[HSE06+D3] CO2 in P42/mnm: second-order elastic constant C33 = 11.13 GPa, second-order elastic constant C44 = 6.40 GPa, Poisson's ratio (Hill) = 0.310 [observed: CO2 (Pa-3): Poisson's ratio = 0.26 (80 K)]
[EAM (force field)] tetragonal FePt4Pd4 in No. 139: wavenumber of the lowest-lying optical phonon at the Brillouin zone centre (negative if imaginary) = 95.61 cm-1
[PBEsol] Dy2BiO2 in I4/mmm, at 2.5 GPa: magnetic moment = 1.97 μ_B/atom
[rVV10] In3Te4 in R-3m, +2.25% shear strain between [11-20] and [0001]: calculated energy band gap = 0.00 eV
[HSE06] NaIn4I5 in R-3m, +2.4% biaxial strain in the (0001) plane: calculated energy band gap = 2.11 eV
[LDA] orthorhombic Zr2MoGe6 in No. 21: DOS within ~0.2 eV of EF = 0.277 states/eV per atom
[HSE06] cassiterite (SnO2), (100)-plane biaxial strain: -1.5%: calculated energy band gap = 3.09 eV [observed: unstrained SnO2 (rutile, P42/mnm): band gap = 3.5 eV]
[DD-r2SCANH] monoclinic TeBr3 in No. 8: calculated lowest direct bandgap = 3.586 eV
[r2SCAN] rhombohedral CaZrPI in No. 160, constrained to the SrZrPI lattice: mean nearest-neighbor separation = 2.849 angstrom, mean bond length between the Ca site and its 3 nearest neighbours = 2.836 angstrom
[r2SCAN] monoclinic Ca4Bi3SbO14 in No. 12: atomic volume = 13.9 Å³ per atom
[DD-RSH-CAM] monoclinic SnH2F2 in No. 15, at p = 2 GPa: calculated lowest direct bandgap = 7.957 eV
[r2SCAN+SOC] Ta2Ir5RuSi4 in I4/mmm: atomic volume = 13.8 Å³ per atom